DFT results

## AgTaS3 (Cmcm)
r2SCAN results
density ρ: 6.86 g/cc
ΔE vs. competing phases: 11 meV/atom
cohesive energy E$_{c}$: 4.74 eV/atom
measured: AgTaS3 (phase not stated): density = 6.82 g/cm³ (orthorhombic, layered)

## Hf6AgHg (Pm-3), (201) surface
r²SCAN+rVV10 results
surface formation energy: 2.28 J m⁻²

## Sc$_{8}$BaAs$_{2}$Se$_{8}$ (P2/m)
r2SCAN results
G: 39 GPa
Young's modulus of elasticity: 97 GPa

## Cu$_{3}$AsS$_{4}$ (I$\bar{4}$2m), (102)-oriented surface
r²SCAN+rVV10 results
surface formation energy: 0.51 J m⁻²

## rhombohedral NbNaO$_{3}$ (R3c), ion: O, by: vacancy, directions: 3
a search for hops corrected in HSE06 (with a learned potential, which alone relaxed some or all structures) results
remark: here with no correction for the supercell's size
activation energy for oxygen migration in all three dimensions by the vacancy mechanism, calculated with HSE06: 0.33 eV

## Zn$_{3}$Mg$_{2}$TeS$_{4}$ (P2$_{1}$)
HSE06 results
computed minimum direct band gap: 3.51 eV
computed E$_{g}$ (with SOC): 3.40 eV

## TiZrO$_{4}$ (P2/c)
r2SCAN results
net magnetization: 0.00 μ_B/atom

## Fe$_{5}$Ti$_{4}$Sb$_{4}$ (P$\bar{4}$3m), compare: mixture
LDA against the same mixture relaxed again results
ΔE$_{LDA}$ vs. competing-phase mixture: -99 meV/atom

## TaZnCuTe$_{4}$ (I222)
HSE06 results
computed minimum direct band gap: 2.11 eV
computed E$_{g}$ (with SOC): 1.65 eV

## KHg2InS4 (I222)
r2SCAN results
density ρ: 5.08 g/cc
ΔE vs. competing phases: 6 meV/atom
cohesive energy E$_{c}$: 2.70 eV/atom

## Ni$_{6}$NbTi (Pmm2), (001)-oriented surface, no spin
r2SCAN results
surface formation energy: 2.37 J m⁻²

## NaRhSi (P4/nmm)
r2SCAN results
B$_{0}$: 58 GPa

## Ni3MnO4 (Pm-3m)
r²SCAN+U results
density ρ: 6.37 g/cc
ΔE vs. competing phases: 41 meV/atom

## CuYS$_{2}$ (Pnma)
r2SCAN results
total (electronic + ionic) dielectric constant ε$_{0}$ for screening of a point charge: 14.3

## Ta2Ni3Pd3 (P21/m)
r2SCAN results
B$_{0}$: 234 GPa

## MoBeO$_{4}$ (I$\bar{4}$)
HSE06 results
computed minimum direct band gap: 5.62 eV

## Ti$_{6}$CsC$_{4}$O$_{4}$ (P2$_{1}$/m)
r2SCAN results
net magnetization: 0.00 μ_B/atom

## SnO$_{2}$ (Pbcn)
G0W0 with spin-orbit coupling results
computed energy gap: 3.59 eV
measured: SnO2 (P42/mnm): band gap = 3.7 eV (n-type)

## Al$_{2}$CuAgS$_{4}$ (I$\bar{4}$2m)
r²SCANh results
net magnetization: 0.00 μ_B/atom

## LiGeSeS (P1), (111)-oriented surface, against: water
r²SCAN+rVV10 results
remark: a learned potential puts a cut that couldn't be used 0.14 J/m² lower
semi-local DFT ionization potential (IP): 5.46 eV
semilocal EA: 3.61 eV

## W$_{4}$Hf$_{7}$ScC$_{12}$ (Pm)
r2SCAN results
V/N: 11.6 A^3/atom

## V2WCr2As4 (C2/m)
PBEsol results
density ρ: 8.59 g/cc
ΔE vs. competing phases: -19 meV/atom
density of states at the Fermi level: 0.56 per eV per atom

## GaV$_{5}$C$_{2}$ (Immm)
r2SCAN results
G: 114 GPa
Young's modulus of elasticity: 294 GPa

## MgIn2S4 (Imma)
r²SCAN+rVV10 results
V/N: 22.0 A^3/atom
measured: MgIn2S4 (Fd-3m): volume = 21.80 Å³/atom (diffraction)

## MgLi$_{2}$GeS$_{4}$ (I$\bar{4}$)
r2SCAN results
density ρ: 2.37 g/cc
ΔE vs. competing phases: 2 meV/atom
cohesive energy E$_{c}$: 3.77 eV/atom

## CaBiGeOHSe$_{3}$ (C2/m)
HSE06 results
computed minimum direct band gap: 1.16 eV

## ZnBe3O4 (I-42m)
evGW0 results
computed energy gap: 7.92 eV

## Zn$_{4}$CuBa$_{4}$Cs$_{2}$Ge$_{4}$Si$_{25}$ (I$\bar{4}$), (110)-oriented surface
r2SCAN results
surface formation energy: 0.93 J m⁻²

## GdInBr6 (C2)
HSE06 results
computed energy gap: 3.70 eV

## Ca3B2N4 (Pm-3m), (100) surface
r²SCAN+rVV10 results
remark: may be polar
surface formation energy: 1.45 J m⁻²

## V$_{6}$Sc$_{3}$C$_{8}$ (R$\bar{3}$), (2$\bar{1}$$\bar{1}$6)-oriented surface
r2SCAN results
surface formation energy: 1.85 J m⁻²

## TlGeAsO$_{6}$ (P312)
HSE06 results
computed energy gap: 2.38 eV